First-principles data

Formula; Symmetry; System; lab value; Functional; Remark; Result
WMoSe4; P-6m2, No. 187; -; Mo0.5W0.5Se2 (monolayer, P63/mmc): optical gap 1.65 eV (monolayer, 12 K, photoluminescence); HSEsol; -; calculated energy gap 1.27 eV
CuSi2; I4/mcm, No. 140; -; -; DFT (PBEsol); -; "cell parameter a 5.765 Å; length of lattice vector c 4.884 Å; mass per unit volume 4.899 g/cm³; ⟨d_NN⟩ 2.435 Å"
ZnSiO3; R32; -; ZnSiO3 (high-pressure P21/c clinopyroxene): bulk modulus 68 GPa (K0 of high-pressure phase); MACE-MPA-0 (machine-learned potential); -; B_0 205 GPa
Si3GeO8; C2, No. 5; strained +3.38% in shear between [010] and [001]; -; WC; -; effective mass of electrons 0.62 mₑ
AgNiNbO4; P4322, No. 95; -; -; PBE+U; -; maximum spin magnetic moment on a single atom 1.800 μB
Mg3CdO4; Pm-3m; +2% biaxial strain in the (001) plane; -; DFT (PBEsol); without LO-TO splitting; highest-frequency Γ mode without LO–TO splitting 602 cm-1
fluorite-type CoSi2; Fm-3m; -0.75% biaxial strain in the (001) plane; -; PET-OMAD-S (machine-learned potential); -; "strain energy 1.215 meV per atom; direction-averaged in-plane stress σ_ip (positive for tension) -2.074 GPa"
MgZnO2; P3m1; -; -; MACE-MPA-0 (machine-learned potential); -; energy per atom referenced to the Fmm2 structure -9.090 meV per atom
AgCuCr2Se4; Cm; +3% biaxial strain in the (001) plane, other dimensions held; -; DFT (LDA); -; "maximum spin magnetic moment on a single atom 2.895 μB; strain energy 21.55 meV per atom; direction-averaged in-plane stress σ_ip (positive for tension) 5.812 GPa"
InAlPSb; Pmm2; -; -; DFT (LDA); -; formation energy per atom -0.23 eV atom⁻¹
sillimanite (Al2SiO5); Pnma; +1.6% biaxial strain in the (100) plane; -; DFT (PBEsol); -; effective mass of electrons 0.41 mₑ
AgHgAsS3; Cc, No. 9; -; -; DFT (PBEsol); -; directionally averaged hole effective mass (harmonic mean) 0.835 mₑ
Sr3Zr2SnO9; P4/mmm; at 4 GPa; -; HSE06@PBE; -; calculated energy gap 4.87 eV
BiAsTa2O4S4; -; 2D sheet, in the unit cell of BiPTa2O4S4; -; WC; doubtful; VBM depth below vacuum 6.22 eV
Mg2TiSiO6; R3, No. 146; (10-10)-plane biaxial strain: +0.8%; -; mBJ; -; directionally averaged hole effective mass (harmonic mean) 1.931 mₑ
Co2GeSi; P21, No. 4; uniaxial strain ε = +2.4% along [001]; -; DFT (PBEsol); without LO-TO splitting; highest-frequency Γ mode without LO–TO splitting 416 cm-1
MgSnN2; P3m1; -2% biaxial strain in the (0001) plane; -; WC; -; "strain energy 9.247 meV per atom; direction-averaged in-plane stress σ_ip (positive for tension) -5.282 GPa"
PdBi; Fm-3m, No. 225; -; -; DFT (r2SCAN); -; "DOS within ~0.2 eV of E_F 0.496 states/eV per atom; average v_F 11.08 10⁵ m/s"
NbMo; Cmmm, No. 65; -; -; DFT (PBE); -; "DOS within ~0.2 eV of E_F 0.639 states/eV per atom; average v_F 7.513 10⁵ m/s"
RbCrSe2O6; P63mc, No. 186; -; -; PBE+U; -; formation energy per atom -1.73 eV atom⁻¹
LiAgGa2; Fm-3m, No. 225; -; -; SevenNet-l3i5 (machine-learned potential); -; "elastic modulus C11 43.76 GPa; elastic modulus C12 49.11 GPa; elastic modulus C44 3.92 GPa"
L10 AuCu; P4/mmm; at 4.5 GPa; -; DFT (PBE); -; volume change -2.925 %
ZrNb2Si3O12; P1; -; -; DFT (PBE); doubtful: it includes the strain energy of another functional's geometry; formation energy per atom -2.70 eV atom⁻¹
B2NP; P-6m2, No. 187; -; -; rev-vdW-DF2; -; "G_Hill 43.59 GPa; VRH Young's modulus 112.7 GPa; elastic modulus C11 438.2 GPa; elastic modulus C12 229.3 GPa; elastic modulus C13 -0.06 GPa; elastic modulus C33 32.31 GPa"